Computed values

Crystal; Space group; Case; expt.; Theory; Average volume per atom [A^3/atom]
BaAgAuSiTe3Se; P1, triclinic; -; -; PET-OMat-S (machine-learned potential); 32.3
Ta2NiPt; Pmm2; at 2 GPa; -; SOGGA11; 15.7
Ag2SnSiTe4; P1, triclinic; +4.5% [010] uniaxial strain; -; DFT-PBEsol; 30.2
MnCo2Ni; I-4m2, tetragonal; -; -; SevenNet-l3i5 (machine-learned potential); 11.0
C6H18Si2Po; C2/c; -; -; r²SCAN+rVV10; 10.9
Ga2Te5; I4/m; +2% uniaxial strain along [100]; -; DFT-PBEsol; 30.6
C20H16; P-1; at 3 GPa; C20H16 (P-1) at ambient pressure: volume 9.36 Å³/atom (143 K, diffraction); HSE06+D3; 7.9
alpha-strontium aluminate; -; under biaxial strain of -0.5% in the (100) plane; unstrained SrAl2O4 (P21): volume 13.71 Å³/atom (diffraction); MACE-MPA-0+D3(BJ) (machine-learned potential); 13.8